DFT results

When Ga4Se3Te3 (space group Pm, monoclinic) is calculated with HSE06, the calculated smallest direct gap is 0.665 eV. When low cristobalite (SiO2) is calculated with PBE0, the calculated smallest direct gap is 8.136 eV. Measurements on SiO2 (P42/mnm) find an optical gap of 8.75 eV (single crystal, 290 K, optical absorption threshold). When wurtzite GaAs (space group P63mc, hexagonal) (biaxially strained by -1% in the (10-10) plane) is calculated with mBJ, the calculated smallest direct gap is 1.423 eV. Experimentally, unstrained GaAs (cubic, F-43m) has a band gap of 1.42 eV (direct). We ran mBJ on InN and found that its calculated smallest direct gap is 0.702 eV. Measurements on it find a band gap of 0.7 eV (wurtzite, 298 K, approximate). We ran AM05 on matlockite-type BaFCl (space group P4/nmm) and found that its calculated smallest direct gap is 5.855 eV. When LiNbO2 (space group P63/mmc) (+1% biaxial strain in the (0001) plane) is calculated with HSE06@PBE, the calculated smallest direct gap is 2.309 eV. When LiInPI (space group R3m, rhombohedral) is calculated with HSE06@PBE, the calculated smallest direct gap is 1.689 eV. When ScGaN2 (space group R-3m, rhombohedral) (biaxially strained by +1% in the (0001) plane) is calculated with HSE06, the calculated smallest direct gap is 4.138 eV. When CdS (space group P63mc, hexagonal) is calculated with MS2, the calculated smallest direct gap is 1.476 eV. Experiment gives CdS (sphalerite, F-43m) a band gap of 2.42 eV (298 K). We ran HSE06 on beta-Si3N4 and found that its calculated smallest direct gap is 5.958 eV. Experiment gives Si3N4 (cubic spinel, Fd-3m) a band gap of 4.8 eV (powder, soft X-ray absorption and emission spectroscopy). We ran RPBE on InAlO3 (space group C2/m, monoclinic) and found that its calculated smallest direct gap is 2.372 eV. When InB2N3 (space group Cmc21, orthorhombic) (biaxially strained by +0.75% in the (100) plane) is calculated with PBE0@PBE, the calculated smallest direct gap is 2.567 eV. We ran optB88-vdW on zircon-type HfSiO4 and found that its calculated smallest direct gap is 5.475 eV. When In4AlGaSe3S3 (space group Cm) is calculated with PBE+D3(BJ), the calculated smallest direct gap is 1.393 eV. We ran HSE06 on rock-salt LiCl (space group Fm-3m) and found that its calculated smallest direct gap is 8.001 eV. Experiment gives it a band gap of 9.4 eV (rock salt, mostly low-temperature values). When trirutile-type MgTa2O6 (external pressure of 12 GPa) is calculated with HSE06@PBE, the calculated smallest direct gap is 5.031 eV. As measured, MgTa2O6 (P42/mnm) at ambient pressure has a band gap of 4.28 eV (absorption edge in optical transmission).